First-principles data

compound; symmetry; system; theory; remark; magnetization M [μB/atom]; experiment
rutile VO2; P42/mnm; (001)-oriented surface, d_slab = 4.3 Å; PBE+U; -; 0.33; -
MnSe2; -; (001)-oriented film, ~9 Å thick, outermost Se replaced by Te; PBEsol; -; 1.01; -
MnAu2Al; Fm-3m; -; LDA; -; 0.96; saturation moment per atom 1.05 μB (L21, spontaneous magnetisation at 4.2 or 5 K)
MnFeB2; Pmn21; (100) surface, 5.9 Å film; PBEsol; -; 0.79; -
L12 Fe3Pt; Pm-3m; -; revPBE; -; 2.13; saturation moment per atom 2.15 μB
CoAl; P63/mmc; -; PBE; -; 0.30; -
WRuO4; -; (100)-oriented film, ~10 Å thick ({110} of the parent tetragonal lattice), outermost O replaced by Se; PBE; -; 0.11; -
Co3B; Pnma; (100)-oriented surface, d_slab = 7.6 Å; r2SCAN; -; 1.09; -
MnNi2Si; -; (110) film, about 8 Å thick, with Fe for the outermost Mn; PBE; -; 0.96; -
BaSrCu4B4O12; I422; -; HSE06; not the ground state; 0.18; -
MnCoSn; P63/mmc; -; PBEsol; -; 1.14; saturation moment per atom 0.7 μB (Ni2In type)
Heusler MnRh2Ge; Fm-3m; (110) surface, 6.4 Å film; PBEsol; -; 1.04; -
Fe2Co; Fmmm; (010)-oriented surface, d_slab = 10.1 Å; PW91; -; 2.35; -
MnTiSb2; P-3m1; -; PBE; -; 0.93; -
L12 MnPt3; Pm-3m; -; r2SCAN; -; 1.16; saturation moment per atom 1.03 μB (Cu3Au type, 77 K)
Al; -; (111)-oriented film, ~12 Å thick, outermost Al replaced by Ti; LDA; -; 0.41; -